DFT results

r2SCAN+D3(BJ) gives rhombohedral CdSiS<sub>3</sub> (space group R-3) a frequency of the lowest Γ-point optical mode (negative values denote imaginary frequencies) of 58.61 1/cm.
hybrid DFT (HSE06) gives monoclinic InHgAgSe<sub>3</sub> (space group Cm) a theoretical direct band gap of 0.326 eV.
DFT-PBEsol gives BaSe3 (space group P4/mbm) a bulk modulus B of 48 GPa.
hybrid DFT (HSE06) predicts that rhombohedral Al<sub>2</sub>GaInN<sub>4</sub> (space group R-3m) has a theoretical electronic band gap of 3.39 eV.
DFT (r2SCAN) predicts that ZrSeH2 (space group R3m) has a directionally averaged hole effective mass (harmonic mean) of 2.784 m_e.
DFT (r2SCAN) gives tetragonal PtCaSiGe<sub>2</sub> (space group I4mm) (ε<sub>biax</sub> = +2.4% in the (110) plane) a frequency of the lowest Γ-point optical mode (negative values denote imaginary frequencies) of 94.48 1/cm.
evGW0@r2SCAN predicts that monoclinic GaAl<sub>3</sub>GeAs<sub>2</sub>Se (space group Cm) has a theoretical electronic band gap of 1.90 eV.
hybrid DFT (HSE06) predicts that B19 PtV (space group Pmma) has a volume per atom of 13.8 Å³/atom. As measured, PtV (P4/mmm) has a volume of 14.08 Å³/atom (diffraction).
HISS predicts that rhombohedral TlGeI<sub>3</sub> (space group R-3) has a second-order elastic constant C<sub>44</sub> of 4.14 GPa.
hybrid DFT (HSE06) predicts that monoclinic PbSr<sub>2</sub>S<sub>4</sub> (space group P2<sub>1</sub>/m) has a frequency of the lowest Γ-point optical mode (negative values denote imaginary frequencies) of -79.65 1/cm.
WC predicts that tetragonal AlPd<sub>2</sub>Nb (space group P4/mmm) has an average DOS within approximately ±0.4 eV of the Fermi level of 0.608 states/eV per atom.
DFT (LDA) gives hexagonal GaHf<sub>2</sub>B<sub>6</sub> (space group P6/mmm) an average DOS within approximately ±0.2 eV of the Fermi level of 0.202 states/eV per atom.
hybrid DFT (HSE06) predicts that tetragonal AlCuCl<sub>4</sub> (space group I-4) has a theoretical direct band gap of 4.692 eV. When AlCuCl4 (P-42c) is measured, the optical gap is 4.3 eV (powder, diffuse reflectance edge).
HSE06+BSE gives Ga2AlN3 (space group I-4m2) (-2.25% biaxial strain in the (110) plane, other dimensions held) a n(589 nm) with excitonic effects of 2.311.
DFT (r2SCAN) gives rhombohedral InNbO<sub>2</sub> (space group R-3m) (using the VInO<sub>2</sub> cell parameters) an average DOS within approximately ±0.2 eV of the Fermi level of 0.460 states/eV per atom and an average v<sub>F</sub> of 3.667 10⁵ m/s.
SevenNet-l3i5 (machine-learned potential) gives orthorhombic ZnCa<sub>2</sub>O<sub>3</sub> (space group Immm) a formation energy of -2.32 eV/atom.
hybrid DFT (HSE06) gives cubic YSeCl (space group F-43m) a density ρ of 4.418 g/cm³, a ⟨d<sub>NN</sub>⟩ of 2.917 Å, a cell length a of 6.736 Å and a mean bond length between the Y site and its 8 nearest neighbours of 2.917 Å.
DFT-PBEsol predicts that monoclinic RaS<sub>2</sub> (space group C2/c) (remark: without LO-TO splitting) has a highest phonon wavenumber at q = 0 (without LO–TO splitting) of 456 1/cm.
TASK predicts that monoclinic Cl (space group P2<sub>1</sub>/c) (pressurized to 3 GPa) has a theoretical electronic band gap of 2.58 eV.
hybrid DFT (HSE06) predicts that cubic VAu<sub>3</sub>Te<sub>4</sub> (space group P-43m) (using the Ag<sub>3</sub>VTe<sub>4</sub> cell parameters) has a theoretical electronic band gap of 1.05 eV.
PET-OMat-S (machine-learned potential) gives monoclinic Ag<sub>5</sub>Au<sub>2</sub> (space group C2/m) a frequency of the lowest Γ-point optical mode (negative values denote imaginary frequencies) of 61.14 1/cm.
r2SCAN+rVV10 predicts that orthorhombic Ru<sub>4</sub>Sr<sub>2</sub>Ge<sub>2</sub>AsP (space group Amm2) (+2% (100) biaxial strain, out-of-plane dimension fixed) (remark: doubtful) has an average DOS within approximately ±0.2 eV of the Fermi level of 0.434 states/eV per atom.
r2SCAN+rVV10 gives rhombohedral Nb<sub>2</sub>MoS<sub>6</sub> (space group R-3) (remark: without LO-TO splitting) a highest phonon wavenumber at q = 0 (without LO–TO splitting) of 410 1/cm.
PET-OMAD-S (machine-learned potential) predicts that NbW4Mo (space group C2/m) (at 2 GPa) has a volume per atom of 15.8 Å³/atom.
MEAM (force field) predicts that tetragonal Pt<sub>4</sub>Cu (space group I4/m) (ε<sub>biax</sub> = +1.6% in the (001) plane) has a volume per atom of 14.6 Å³/atom.
DFT (LDA) gives Hf2TaNbGe2 (space group Immm) (+3% shear strain between [001] and [010]) an average DOS within approximately ±0.2 eV of the Fermi level of 0.452 states/eV per atom, an E<sub>strain</sub> of 3.811 meV/atom and a shear stress component of 2.323 GPa.
PET-OMAD-S (machine-learned potential) gives monoclinic Tl<sub>2</sub>Sr<sub>3</sub>As<sub>4</sub> (space group C2/m) a formation energy of -0.65 eV/atom.
DFT (r2SCAN) predicts that rhombohedral BeCd<sub>4</sub>Te<sub>5</sub> (space group R3m) (+2% uniaxial strain parallel to [0001]) (remark: doubtful) has a mean electronic dielectric constant ε<sub>∞</sub> of 7.450 and a directionally averaged long-wavelength refractive index of 2.729.
r2SCAN+D3(BJ) predicts that monoclinic Sb<sub>4</sub>SeTe<sub>5</sub> (space group C2/m) has a formation energy of -0.16 eV/atom.
r2SCAN+rVV10 gives tetragonal Cu<sub>4</sub>Si (space group I4/m) (+0.75% uniaxial strain parallel to [001]) an average DOS within approximately ±0.2 eV of the Fermi level of 0.248 states/eV per atom, an E<sub>strain</sub> of 0.250 meV/atom and a tension-positive uniaxial stress of 0.867 GPa.
OFR2 predicts that hexagonal Hf<sub>4</sub>AsGaN<sub>2</sub> (space group P-6m2) has an average DOS within approximately ±0.2 eV of the Fermi level of 0.317 states/eV per atom.
PET-OMat-S (machine-learned potential) predicts that tetragonal Ga<sub>2</sub>NiSe<sub>4</sub> (space group I-42m) has a volume per atom of 24.2 Å³/atom.